Computed values

Crystal, Symmetry, Case, Method, Remark, Result, measured
LaYAlGaO6, R3, +3% biaxial strain in the (0001) plane, r2SCAN, -, electron band mass 0.56 mₑ, -
Nd2HgGeO6, P4/mmm, on the lattice of Nd2HgSiO6, PBEsol, -, net spin moment 0.7 μ_B/atom, -
Ge-IV, -, -, r2SCAN, -, density of electronic states g(E) within roughly 0.2 eV on either side of the Fermi level 0.134 states/eV per atom, -
ordered GeS0.5Se0.5, "Pmm2, No. 25", -, PBE, -, mass density 4.770 g cm⁻³; average nearest-neighbor distance 2.582 Å; unit-cell edge length a 3.862 Å; lattice parameter b 5.589 Å; lattice parameter c 4.133 Å; average of the 6 shortest interatomic distances from the Ge site 2.832 Å, -
w-BN, "P6_3mc, No. 186", -, LDA, -, cell volume per atom 6 Å³/atom, BN (F-43m): volume = 5.91 Å³/atom (diffraction)
gamma-CuBr, -, +3% equibiaxial strain in (001), PET-OMAD-S (machine-learned potential), -, lowest zone-center optical phonon frequency (negative if imaginary) 129.7 cm^-1, -
MgZn2S3, "P3m1, No. 156", -, PBE, -, E_f -1.0 eV per atom, -
MgCuSn2H6, "Amm2, No. 38", -, PBEsol, -, density of electronic states g(E) within roughly 0.2 eV on either side of the Fermi level 0.130 states/eV per atom, -
monoclinic HfO2, -, +2.4% equibiaxial strain in (001), PBEsol, -, electron band mass 1.35 mₑ, -
Hf2Sn2PI, P4mm, -, PBEsol, -, cell volume per atom 22 Å³/atom, -
IrNi3Si4, "Pm, No. 6", -1.5% equibiaxial strain in (010), GFN1-xTB (tight binding), doubtful: it relaxed to a cell whose proportions differ from the given one's by over 8%, "total energy per atom referenced to zero strain 2.657 meV per atom; average in-plane normal stress (+ tensile, − compressive) -1.994 GPa", -
alpha-MnS, Fm-3m, +1.2% biaxial strain in the (001) plane, MACE-MPA-0 (machine-learned potential), not the ground state, "total energy per atom referenced to zero strain 1.640 meV per atom; average in-plane normal stress (+ tensile, − compressive) 1.231 GPa", -
PtRhAl4, "P4/mmm, No. 123", -, PBEsol, -, cell volume per atom 17 Å³/atom, -
ordered Si0.5Ge0.5, "P3m1, No. 156", +1% strain applied along the [1-100] axis, LDA, -, unit-cell edge length a 3.902 Å; lattice parameter c 19.19 Å; mass density 3.989 g cm⁻³; average nearest-neighbor distance 2.377 Å; shortest Ge nearest-neighbour distance 2.380 Å; longest center-to-vertex distance in the Ge coordination polyhedron 2.446 Å, -
ordered Si0.5Ge0.5O2, "Cmmm, No. 65", -, GW (G₀W₀@PBEsol), -, "computed direct gap Eg,dir 5.280 eV", -
Ga5AlN6, "R3, No. 146", "+1.6% [0001] uniaxial strain, lateral dimensions fixed", MACE-MPA-0 (machine-learned potential), -, total energy per atom referenced to zero strain 3.220 meV per atom; longitudinal stress in uniaxial tension (+) or compression (−) 5.563 GPa, -
B2 RuGa, -, -, PBEsol, -, elastic constant C44 124.0 GPa; polycrystalline Poisson's ratio ν (Hill average) 0.306; aggregate compressional wave velocity VP 5.894 km s⁻¹; polycrystalline shear wave velocity 3.115 km s⁻¹; Debye temperature ΘD from the average sound velocity 436.3 K, -
TiO2, "Fd-3m, No. 227", -2.25% equibiaxial strain in (110), RPBE, doubtful, hole effective mass (harmonic mean over directions) 1.366 mₑ, "unstrained TiO2 (anatase, I41/amd): hole mass = 0.8 m_e (298 K)"
CsSnCl2Br, P4/mmm, +3% biaxial strain in the (001) plane, PBEsol, -, "total energy per atom referenced to zero strain 12.03 meV per atom; average in-plane normal stress (+ tensile, − compressive) 1.621 GPa", -
cubic LaAlO3, Pm-3m, +1.5% uniaxial strain along [111], PET-OMAD-S (machine-learned potential), -, cell volume per atom 11 Å³/atom, unstrained LaAlO3 (Pm-3m): volume = 11.08 Å³/atom (diffraction)
rock-salt NbC, "Fm-3m, No. 225", -, PBE, -, E_f -0.6 eV per atom, formation enthalpy = -33.4 kcal/mol (298 K)
GeCrTe3, -, "free-standing 2D crystal, biaxial in-plane strain ε = +1.2%", PBE, -, net spin moment 0.6 μ_B/atom, -
NbWMoS6, Cm, -1% biaxial strain in the (100) plane, optB86b-vdW, -, density of electronic states g(E) within roughly 0.2 eV on either side of the Fermi level 0.348 states/eV per atom, -
β-tin-type InSb, "I-4m2, No. 119", -, PET-OMat-S (machine-learned potential), -, Voigt–Reuss–Hill shear modulus 23.39 GPa; VRH-averaged elastic modulus E 60.78 GPa; energy relative to zinc blende 98.36 meV per atom, "InSb (F-43m): shear modulus = 22.1 GPa (isotropic average of measured elastic constants); InSb (zincblende, F-43m): Young's modulus = 61.9 GPa (isotropic polycrystal average)"